Simulation summary

Hg2LiBSe4 [I-4, No. 82], +3% biaxial strain in the (001) plane
functional: WC
mean atomic volume: 23.2 Å³/atom

Hf3TiN4 [Pmmm]
functional: DFT-HSE06
mean atomic volume: 11.1 Å³/atom

Sc4AsS4 [I4/m, No. 87]
functional: DFT-r2SCAN
mean atomic volume: 20.2 Å³/atom

CuCaGeSi2 [I4mm, No. 107]
functional: vdW-DF3-opt2
mean atomic volume: 17.6 Å³/atom

ZnFeP2O7 [P1]
functional: DFT-HSE06
mean atomic volume: 11.5 Å³/atom

CuCaN [P4_2/mmc, No. 131]
functional: DFT-PBEsol
mean atomic volume: 14.9 Å³/atom

Ga3AlNSb3 [Pm]
functional: SOGGA11
mean atomic volume: 23.1 Å³/atom

VTi2Si2 [P4/mbm, No. 127]
functional: DFT-r2SCAN
mean atomic volume: 14.4 Å³/atom

CoCsS2 [Immm, No. 71], -2.4% uniaxial strain along [001]
functional: DFT-PBEsol
mean atomic volume: 25.4 Å³/atom

Ga2NbTa2 [P4/mbm, No. 127]
functional: MS-PBEl
mean atomic volume: 16.4 Å³/atom

PdCo3Ni2 [P-6m2, No. 187], -0.5% biaxial strain in the (11-20) plane
functional: EAM (force field)
mean atomic volume: 11.8 Å³/atom

SnIr [Cmcm, No. 63]
functional: DFT-PBEsol
mean atomic volume: 19.2 Å³/atom
lab value: SnIr (P63/mmc): volume = 19.05 Å³/atom (diffraction)

alpha-SnSe [Pnma], +1.6% uniaxial strain along [100]
functional: rVV10
mean atomic volume: 29.2 Å³/atom
lab value: unstrained SnSe (Fm-3m): volume = 27.27 Å³/atom (diffraction)

AlBP2 [P3m1, No. 156], +0.5% uniaxial strain along [1-100]
functional: MS1
mean atomic volume: 16.1 Å³/atom

AuSi [Immm, No. 71]
functional: DFT-HSE06
mean atomic volume: 18.3 Å³/atom

Cu2Ga2Se3S [C2], at 4 GPa
functional: DFT-HSE06
mean atomic volume: 20.2 Å³/atom